{"compound": "rhombohedral Al2Zn3O6", "space_group": "R3m", "system": "neutral vacancy on the zinc sublattice (V_Zn) (site 1 of 3), 44-atom cell", "method": "r2SCAN+rVV10", "calculated widest DOS gap near the Fermi level E_F [eV]": 2.233, "calculated HOMO-LUMO gap [eV]": 0.000}
{"compound": "triclinic Al3Cu2Ir2Ru3", "space_group": "P-1", "system": "neutral vacancy on the iridium sublattice (V_Ir), 30-atom cell, from the pure elements", "method": "r²SCAN", "formation energy [eV]": 1.53}
{"compound": "In3AlAs3P", "space_group": "P4/mmm", "method": "GGA-PBEsol", "density of electronic states g(E) within roughly 0.4 eV on either side of the Fermi level [states/eV per atom]": 0.462}
{"compound": "Ga6As5Sb", "space_group": "P3m1", "system": "neutral As vacancy (site 2 of 5), 36-atom cell, from the pure elements", "method": "MACE-MPA-0+D3(BJ) (machine-learned potential)", "formation energy [eV]": 2.69}
{"compound": "tetragonal Au3Ni", "space_group": "I4/mmm", "system": "palladium incorporated on the gold sublattice (Pd_Au) (site 3 of 3), 8.33% Pd", "method": "r²SCAN", "remark": "doubtful: the cells may be in different spin or electronic states, so their differences needn't come from the stated change", "density of electronic states g(E) within roughly 0.4 eV on either side of the Fermi level [states/eV per atom]": 0.668}
{"compound": "monoclinic Al2In3P5(100) surface", "space_group": "C2", "system": "9.0 Å film", "lab value": "Al2In3P5 (alloy, P63mc): band gap = 2.23 eV (nanostructure, 300 K, photoluminescence)", "method": "MS0", "calculated bandgap [eV]": 0.43}
{"compound": "Ta3Nb4", "space_group": "I4/mmm", "method": "SevenNet-l3i5 (machine-learned potential)", "bulk modulus [GPa]": 186}
{"compound": "Ga3AlAs4", "space_group": "Pmm2", "system": "Ge substituting for Ga (site 2 of 2), 1 in 12", "method": "LDA", "remark": "doubtful", "energy of substitution [eV]": 1.47}
{"compound": "Zr5AlSn3", "space_group": "P63/mcm", "system": "neutral Sn vacancy, 36-atom cell", "method": "HSE", "density of electronic states g(E) within roughly 0.4 eV on either side of the Fermi level [states/eV per atom]": 0.579}
{"compound": "monoclinic Al2Co2NbTi", "space_group": "Pm", "method": "GGA-PBEsol", "cell volume per atom [Å^3/atom]": 13.6}
{"compound": "hexagonal PtRh3(0001) surface", "space_group": "P63/mmc", "system": "8.8 Å film", "method": "rev-vdW-DF2", "calculated bandgap [eV]": 0.00}
{"compound": "Cs3MnO3", "space_group": "P1", "method": "LDA", "calculated widest DOS gap near the Fermi level E_F [eV]": 0.676, "calculated HOMO-LUMO gap [eV]": 0.676}
{"compound": "Heusler Co2FeGe", "method": "N12", "density of electronic states g(E) within roughly 0.4 eV on either side of the Fermi level [states/eV per atom]": 1.284, "DOS spin polarization near E_F [%]": -68.86, "maximum site-projected spin moment [Bohr magnetons]": 2.631}
{"compound": "orthorhombic TiGdO3(100) surface", "space_group": "Pnma", "system": "8.4 Å film", "method": "r²SCAN", "remark": "doubtful", "E_vac − E_VBM [eV]": 3.29}
{"compound": "tetragonal SnCa4P", "space_group": "P4/mmm", "system": "neutral vacancy on the phosphorus sublattice (V_P), 24-atom cell, from the pure elements", "method": "r²SCAN", "formation energy [eV]": 4.38}
{"compound": "tetragonal Ni4La2P3", "space_group": "I-4m2", "method": "GGA-PBEsol", "density of electronic states g(E) within roughly 0.4 eV on either side of the Fermi level [states/eV per atom]": 0.407}